compound	space group	case	functional	remark	result	experiment
ZnPt2Mg2	I4/mmm	-	r2SCAN meta-GGA	-	volume 16 Å³/atom	-
U2TcC2	I4/mmm	-	r2SCAN meta-GGA	-	largest atomic moment 0.84 μB; magnetisation 0.00 T; size of the spin polarisation at Fermi level 0.0 %; lead of parallel spins over the best other order -26 meV per magnetic atom	-
LaTl2Br5	Pnma	-	rev-vdW-DF2	-	theoretical band gap 2.8 eV	-
PaIn3	Pm-3m	-	r2SCAN meta-GGA	-	density 9.54 g/cm³; energy above competing phases -139 meV/atom; cohesive energy 3.65 eV/atom; states at Fermi level 1.21 per eV per atom	-
ReCu3Ba4O12	R-3m	-	r2SCAN meta-GGA	the magnetic order is undecided	largest atomic moment 0.71 μB; magnetisation 0.09 T	-
SnAgMg	F-43m	-	r2SCAN meta-GGA	-	density 6.13 g/cm³; energy above competing phases -8 meV/atom; cohesive energy 2.77 eV/atom; states at Fermi level 0.34 per eV per atom	-
BaMn2Bi2	Pnma	-	r2SCAN+rVV10	-	net moment 0.0 μB/atom	-
LiCoC2N4	Pnnm	-	r2SCAN meta-GGA	-	density 3.26 g/cm³; energy above competing phases 81 meV/atom; cohesive energy 5.25 eV/atom	-
Pb2AlOsO6	Fm-3m	-	r2SCAN meta-GGA	-	density 10.24 g/cm³; energy above competing phases 85 meV/atom; cohesive energy 5.12 eV/atom	-
Pt3NiMn4	P4/mmm	-	DFT (PBE)	-	largest atomic moment 3.53 μB; magnetisation 0.00 T; size of the spin polarisation at Fermi level 0.0 %; lead of parallel spins over the best other order -316 meV per magnetic atom	-
Au3TlSe2	R-3m	-	r2SCAN+rVV10	-	net moment 0.0 μB/atom	-
CoNiAc2O6	R-3	-	r2SCAN+U	-	volume 12 Å³/atom	-
Ir2LaP	P4/nmm	-	r2SCAN meta-GGA	-	volume 20 Å³/atom	-
K3AuO	Pm-3m	-	r2SCAN meta-GGA	-	volume 28 Å³/atom	volume 28.78 Å³/atom (diffraction)
PtLi7	P-6m2	-	r2SCAN meta-GGA	-	volume 16 Å³/atom	-
sodium manganese dioxide	Pnma	-	r2SCAN+U	-	theoretical least direct gap 2.39 eV	-
Ta2ZrZnO8	P2	-	r2SCAN meta-GGA	-	bulk modulus 178 GPa	-
β-divanadium nitride	P-31m	-	r2SCAN+rVV10	-	energy of formation -1.1 eV/atom	formation enthalpy -264.5 kJ/mol (298 K)
CrNaAs	P4/nmm	-	DFT (PBE)	-	largest atomic moment 2.39 μB; magnetisation 0.00 T; size of the spin polarisation at Fermi level 0.0 %; lead of parallel spins over the best other order -120 meV per magnetic atom	-
FeCaB	P4/nmm	-	r2SCAN+rVV10	the magnetic order is undecided	largest atomic moment 1.15 μB; magnetisation 0.23 T; size of the spin polarisation at Fermi level 79 %; lead of parallel spins over the best other order 4 meV per magnetic atom	-
SnPbS2	Pmn21	-	optB86b-vdW	-	volume 26 Å³/atom	-
PdBrF	Pmmn	-	r2SCAN+rVV10	-	density 5.57 g/cm³; energy above competing phases 149 meV/atom; cohesive energy 3.04 eV/atom	-
GaZnVTi	F-43m	-	r2SCAN meta-GGA	-	volume 15 Å³/atom	-
FeO	P-1	-	r2SCAN+U	the magnetic order is undecided	largest atomic moment 3.56 μB; size of the spin polarisation at Fermi level 62 %	FeO (Fm-3m): ordered moment 4.03 μB (for Fe, for the composition Fe₀.₉₉O, at 8 K, by neutron diffraction, on a powder)
MoFeLaO6	P21/m	-	r2SCAN+U	-	volume 13 Å³/atom	-
NiAs-type titanium arsenide	P63/mmc	-	r2SCAN meta-GGA	-	bulk modulus 125 GPa	-
GeW3O8	P3m1	-	r2SCAN meta-GGA	-	bulk modulus 226 GPa	-
Be2MgH6	C2	-	r2SCAN meta-GGA	-	net moment 0.0 μB/atom	-
K6MnS4	P63mc	-	a test of r2SCAN+rVV10's magnetic order (no splitting calculated)	-	mean altermagnetic splitting in HSE06 0.000 eV	-
iridium diphosphide	P21/c	-	r2SCAN+rVV10	-	density 9.27 g/cm³; energy above competing phases -144 meV/atom; cohesive energy 5.72 eV/atom	density 9.33 g/cm³ (arsenopyrite, 298 K)
FeMnO2	P-3m1	transition: Néel	r2SCAN linear response	-	Curie-Weiss temperature by linear response -55 K	-
LaSc(BO3)2	R-3c	-	DFT (PBE)	-	energy of formation -3.0 eV/atom	-